Calculated properties

GFN1-xTB (tight binding) gives ordered Si0.5Ge0.25Sn0.25 in P3m1 a volume of 24.9 Å³/atom. DFT (PBE) gives SrAl2HfO6 in P4/mmm a volume of 10.3 Å³/atom. DFT (PBEsol) gives double perovskite Ba2InNbO6 a volume of 14.1 Å³/atom. DFT (PBEsol) gives ZrCo6Ge3Si3 in P-6m2 (under biaxial strain of +1% in the (0001) plane) a volume of 12.4 Å³/atom. MACE-MPA-0 (machine-learned potential) gives MgAl2HfO6 in Imm2 a volume of 9.8 Å³/atom. DFT (PBE) gives ScAlO3 in C2/m (under biaxial strain of -0.75% in the (001) plane) a volume of 10.6 Å³/atom. When unstrained ScAlO3 (Pnma) is measured, the volume is 9.30 Å³/atom (293 K, diffraction). DFT (PBE) predicts that BaLaMn2Sb4 in I4mm has a volume of 28.2 Å³/atom. DFT (PBEsol) gives body-centered cubic Na a volume of 36.3 Å³/atom. In the lab, it shows a volume of 37.98 Å³/atom (78 K, diffraction).